Calculated properties

Formula & Symmetry & Method & Bulk modulus [GPa] & experiment \\
\hline
NaCaB5O6(OH)6·5H2O & #2 & r2SCAN & 38 & - \\
yttrium gallium oxide Y3Ga5O12 & #230 & BEEF-vdW & 150 & bulk modulus = 175 GPa (garnet, single crystal, from measured elastic constants, Brillouin scattering) \\
InVO4 & Cmcm & RPBE, Reuss's bound, as under hydrostatic pressure & 70 & bulk modulus = 69 GPa (powder, synchrotron X-ray diffraction in a diamond-anvil cell) \\
karrooite (MgTi2O5) & Cmcm & r2SCANh & 184 & bulk modulus = 158 GPa (karrooite (pseudobrookite type), disordered cations, K' fixed at 4, high-pressure X-ray diffraction) \\